DFT results

| Crystal | Symmetry | System | Method | Remark | Result | expt. |
|---|---|---|---|---|---|---|
| AlGa$_2$N$_3$ | P-3m1 | - | rSCAN | - | volume 9.0 Å³ per atom | - |
| wurtzite GaP | P63mc | - | PBEsol | - | lowest optical phonon at the zone centre (negative if imaginary) 73.22 cm⁻¹; mean lattice thermal conductivity at 300 K 105.5 W/(m K); lattice thermal conductivity across the c axis at 300 K 108.4 W/(m K); lattice thermal conductivity along the c axis at 300 K 99.56 W/(m K); mean lattice thermal conductivity at 300 K with a single isotope of each element 116.8 W/(m K) | GaP (F-43m): thermal conductivity 0.8 W/(cm K), or 80 W/(m K), thermal conductivity 110 W/(m K) (300 K), thermal conductivity 100 W/(m K) (300 K) |
| L10 AlTi | - | (001) biaxial strain, ε = -1.5% | revPBE | without LO-TO splitting | highest zone-center phonon frequency 303 cm⁻¹ | - |
| AsB$_2$Sb | R3m | (11-20) biaxial strain, ε = +1.5% | r²SCAN | - | computed band gap 0.67 eV | - |
| breithauptite (NiSb) | - | - | r²SCAN | - | density of states within about 0.2 eV of the Fermi level 0.464 states/eV per atom; mean Fermi velocity 7.142 10⁵ m/s; shear modulus (Hill average) 58.25 GPa; Young's modulus (Hill average) 151.1 GPa; elastic constant C11 198.3 GPa; elastic constant C12 101.7 GPa | - |
| zinc-blende BP | F-43m | under +3.38% shear between [110] and [001] | revPBE | - | hole mass (harmonic mean over directions) 0.291 m_e | - |
| Al$_2$Ge$_2$Sr | P-3m1 | - | WC | - | density of states within about 0.2 eV of the Fermi level 0.121 states/eV per atom | - |
| ordered Si$_{0.5}$Ge$_{0.5}$ | P-3m1 | (0001) biaxial strain, ε = +3% | PBEsol | - | shear modulus (Hill average) 49.29 GPa; Young's modulus (Hill average) 117.7 GPa; elastic constant C11 131.3 GPa; elastic constant C12 29.69 GPa; elastic constant C13 22.45 GPa; elastic constant C33 165.9 GPa | - |